PtSnTiS6 (space group P-31c)
functional: LDA
remark: doubtful: it includes the strain energy of another functional's geometry
ΔHf: -0.75 eV/atom

Ag5CuAs2S8 (space group C2)
functional: HSE06
calculated bandgap energy: 1.62 eV

GaHgIr2 (space group Fm-3m)
functional: LDA
volume: 15.2 Å^3/atom

TaOF2 (space group P4/mmm)
functional: HSE06
calculated bandgap energy: 0.00 eV

CoAgAl2 (space group Fm-3m), at 2.5 GPa
functional: r²SCAN
DOS within ~0.2 eV of EF: 0.554 states/eV per atom
average band velocity magnitude at EF: 5.381 10⁵ m/s

C14H14I6Sn (space group Cc)
functional: B3PW91
calculated bandgap energy: 1.63 eV

PtSnHfS6 (space group P-31c)
functional: r2SCAN+rVV10
lattice parameter a: 6.204 Å
unit-cell parameter c: 11.92 Å
crystal density: 5.725 g cm⁻³
avg. NN distance rNN: 2.442 Å

Zn4Mg2Se5Te (space group Cm), biaxial ε∥ = +2%, (100) plane
functional: r²SCAN
hole effective mass (harmonic mean over directions): 0.385 m_0
E(ε) − E(0): 6.394 meV atom⁻¹
average of the two in-plane principal stresses (tension taken as positive): 2.065 GPa

CO2 (space group P42/mnm), at 4 GPa
functional: vdW-DF3-opt1
remark: without LO-TO splitting
highest optical phonon frequency at Γ: 2332 1/cm
measured: CO2 (alpha-CO2 (cubic), Pa-3): highest zone-centre phonon = 2344 cm⁻¹ (film, 65 K, infrared transmission spectroscopy)

body-centered cubic Ta, biaxial ε∥ = +1%, (111) plane
functional: PBEsol
DOS within ~0.2 eV of EF: 1.355 states/eV per atom
average band velocity magnitude at EF: 5.943 10⁵ m/s
E(ε) − E(0): 3.538 meV atom⁻¹
average of the two in-plane principal stresses (tension taken as positive): 2.883 GPa

Cd6S2Se3Te (space group Pm), -0.8% [001] uniaxial strain
functional: PBEsol
CBM effective mass: 0.06 m_0

TiAg8 (space group I4/mmm)
functional: r2SCAN-L
magnetic moment: 0.20 μB per atom

Zn2Pd3NiCa4 (space group C2)
functional: PBEsol
ΔHf: -0.55 eV/atom

LiVTe2 (space group P63/mmc)
functional: PBEsol
volume: 20.9 Å^3/atom

InOBr (space group Pmmn), in the TlOBr lattice
functional: GW (G0W0 from PBEsol)
calculated bandgap energy: 3.34 eV

ilmenite-type ZnTiO3 (space group R-3), +2% biaxial strain in the (0001) plane
functional: HSE06
CBM effective mass: 2.77 m_0

InAl2N2Sb (space group Cm)
functional: PBEsol
remark: without LO-TO splitting
highest optical phonon frequency at Γ: 806 1/cm

ZnGeP2 (space group Pmn21)
functional: PBEsol
volume: 19.9 Å^3/atom
measured: ZnGeP2 (I-42d): volume = 20.05 Å³/atom (diffraction)

ZrSe2 (space group R-3m), in the SnSe2 lattice
functional: HSE06+D3(BJ)
calculated bandgap energy: 1.06 eV
measured: unstrained ZrSe2 (P-3m1): band gap = 1.12 eV (single crystal, optical absorption)

Co3CuNi4 (space group P2/m)
functional: PBEsol+DMFT
maximum long-time d-shell magnetic moment in the paramagnetic phase: 1.137 μ_B
largest instantaneous d-electron local moment: 1.697 μ_B
effective mass enhancement: 2.636

C12H24N2Te2 (space group P-1)
functional: HSE06+D3
calculated bandgap energy: 1.76 eV

LaSiBi2 (space group P4/mmm)
functional: PET-OMat-S (machine-learned potential)
arithmetic mean of the Voigt and Reuss shear moduli: 15.97 GPa
Young's modulus (Voigt–Reuss–Hill average): 43.61 GPa
C11: 73.55 GPa
C12: 62.88 GPa
C13: 41.18 GPa
C33: 61.60 GPa

Zn4InGaO7 (space group P63/mmc)
functional: r²SCAN
ΔHf: -1.79 eV/atom

Ni2Co3Pd2 (space group R3m), biaxial ε∥ = -1%, (11-20) plane
functional: MACE-MPA-0 (machine-learned potential)
E(ε) − E(0): 2.804 meV atom⁻¹
average of the two in-plane principal stresses (tension taken as positive): -3.646 GPa

LiBaCoH6 (space group F-43m)
functional: r2SCAN-L
volume: 11.4 Å^3/atom

pyrite-type ZnO2, +1.5% [111] uniaxial strain
functional: PBEsol
calculated bandgap energy: 2.09 eV
measured: ZnO2 (Pa-3): band gap = 4.6 eV (nanostructure, optical absorption)

CSe2 (space group P42/mnm)
functional: HLE17
calculated bandgap energy: 2.71 eV

Zn3CdHgSeTe4 (space group Pm), -1.5% uniaxial strain along [010]
functional: r²SCAN
calculated bandgap energy: 0.29 eV

Fe3C (space group R-3c)
functional: r²SCAN
volume: 10.2 Å^3/atom
measured: Fe3C (Pnma): volume = 9.66 Å³/atom (4 K, diffraction)

HfPt2Se5Te (space group P3m1)
functional: rVV10
volume: 24.1 Å^3/atom

SnZn2Se4 (space group I-42m)
functional: r²SCAN
remark: without LO-TO splitting
highest optical phonon frequency at Γ: 233 1/cm

InAg6Ba2 (space group P-3m1)
functional: r²SCAN
ΔHf: -0.21 eV/atom